DFT results

Within HSE06, BaOsF6 (R-3m) (at 10 GPa) is found to have a calculated bandgap of 2.13 eV. decane (P-1) (at 0.5 GPa) was studied in CAM-B3LYP, where its calculated bandgap equals 11.36 eV. YAu3As2 (C2/m) was studied in PBEsol, where its mass per unit volume equals 11.48 g cm⁻³, its average nearest-neighbor distance ⟨dNN⟩ equals 2.599 angstrom, its length of lattice vector a equals 15.70 angstrom, its lattice parameter b equals 4.309 angstrom, its length of lattice vector c equals 7.588 angstrom and its conventional unit cell angle β equals 110.8 °. Within PBEsol, spinel nickel germanate is found to have an atomic volume of 9.8 Å3/atom. Within r²SCAN, platinum silicide (C2/m) is found to have an atomic volume of 15.8 Å3/atom. In the lab, PtSi (Pnma) shows a volume of 14.79 Å³/atom (diffraction). Within MACE-MPA-0+D3(BJ) (machine-learned potential), Cd2SiGeO6 (R-3) (R-3-type order, 100% pairs of dissimilar atoms) is found to have an atomic volume of 11.0 Å3/atom. W2Si (P-31m) (+2% equibiaxial strain in (0001), other strain components zero) was studied in r²SCAN, where its near-Fermi-level density of states (DOS, window half-width ≈ 0.2 eV) equals 0.423 states/eV per atom, its total energy per atom referenced to zero strain equals 15.99 meV per atom and its mean in-plane stress (negative in compression) equals 6.863 GPa. Within PET-OMat-S (machine-learned potential), Ru3Ni3GeSi5 (P4mm) is found to have a lowest zone-center optical phonon frequency (negative if imaginary) of 57.08 1/cm. Ta7Mo (I4/mmm) was studied in PBEsol, where its atomic volume equals 17.3 Å3/atom. CH3SiNO (Pnma) (ε_biax = +2% in the (001) plane) was studied in HSE06+D3, where its calculated bandgap equals 7.19 eV. Within r²SCAN, HfTi2Se6 (C2/m) (-2.4% equibiaxial strain in (001), other strain components zero) is found to have an average nearest-neighbor distance ⟨dNN⟩ of 2.513 angstrom, a minimum distance from Ti to its nearest neighbors of 2.482 angstrom and a maximum distance from Ti to its first-shell neighbors of 2.585 angstrom. ScIrCoGe (F-43m) was studied in PBEsol+SOC, where its net magnetic moment μ equals 0.25 μB per atom. Within PBEsol, Sc2Hg3Sb4 (P-43m) (+1.2% uniaxial strain along [110]) is found to have a conduction-band effective mass of 0.40 m₀. Within HSE06, WAlO4 (Cmmm) (ε_biax = -0.75% in the (001) plane) is found to have an atomic volume of 9.7 Å3/atom. As measured, unstrained WAlO4 (C2/m) has a volume of 9.78 Å³/atom (diffraction). Within r²SCAN, MnCo7 (Fm-3m) (ε_biax = -1% in the (110) plane) is found to have a near-Fermi-level density of states (DOS, window half-width ≈ 0.2 eV) of 0.578 states/eV per atom, a spin polarisation in the vicinity of the Fermi level of -51.28 % and a maximum site-projected spin moment of 3.184 Bohr magnetons. Within OFR2, L12 Fe3Ga (Pm-3m) (+1% uniaxial strain along [110]) is found to have a net magnetic moment μ of 1.75 μB per atom.